Simulation summary

According to PBEsol with the coupling to phonons, tetragonal AlRe (P4/nmm) has a Sommerfeld coefficient γ of 0.86 mJ/(mol K²).
Experimentally, RuP4 (P-1) has a volume of 15.44 Å³/atom (diffraction). According to r2SCAN, monoclinic RuP$_{4}$ (C2/c) has a volume of 16 Å³/atom.